DFT results

crystal & space group & case & theory & result & experiment \\
\hline
Y2B5 & P21/c & (111) surface & DFT (r2SCAN) & work function φ 2.72 eV & - \\
Ag2 Sn2 Te3 (01-15) & R-3m, rhombohedral & - & r2SCAN+rVV10 & valence band maximum below the vacuum level 4.69 eV & - \\
O7 Ti2 Y2 & P21, monoclinic & - & r2SCAN, of the electrons alone, at long wavelengths & birefringence 0.094; refractive index n 2.222 & O7 Ti2 Y2 (Fd-3m): refractive index 2.34 (quoted bulk value) \\
CsSiAsTe & P-43m & - & DFT (r2SCAN) & volume per atom 51.5 Å³ per atom & - \\